First-principles data

Task: estimate the GGA-PBEsol result for perovskite BaZrS₃.
Answer: elastic Debye temperature 303.5 K

Task: estimate the DFT-LDA result for L21 Co₂MnSi.
Answer: elastic Debye temperature 593.4 K
In experiments on it, the Debye temperature is 520 K (calorimetric, low-temperature specific heat).